Simulation summary

GGA-PBEsol run on K2Tl3InBr6 (C2), +1% biaxial strain in the (001) plane finished: cell volume per atom = 35 Å3/atom
MACE-MPA-0 (machine-learned potential) run on HfRuVSi2 (I-4m2) finished: cell volume per atom = 15 Å3/atom
r²SCAN+rVV10 run on monoclinic S2 Si1 (No. 14) finished: cell volume per atom = 23 Å3/atom [experiment: S2 Si1 (I-42d): volume = 21.34 Å³/atom (diffraction)]
GGA-PBEsol run on hexagonal B1 C1 K1 (No. 194) finished: cell volume per atom = 11 Å3/atom
CHGNet 0.3.0 (machine-learned potential) run on cubic Ga2 Ir1 Ru1 (No. 225) finished: cell volume per atom = 14 Å3/atom
GGA-PBEsol run on monoclinic Cd1 Mg2 Te4 Zn1 (No. 8), [010] axis strained uniaxially by -0.75% finished: cell volume per atom = 32 Å3/atom
CHGNet 0.3.0 (machine-learned potential) run on monoclinic Ca1 Ge1 O5 Zr1 (No. 15), under biaxial strain of +0.8% in the (001) plane finished: cell volume per atom = 14 Å3/atom
HSE06 run on rhombohedral Cd3 Mg2 Se5 (No. 160) finished: cell volume per atom = 28 Å3/atom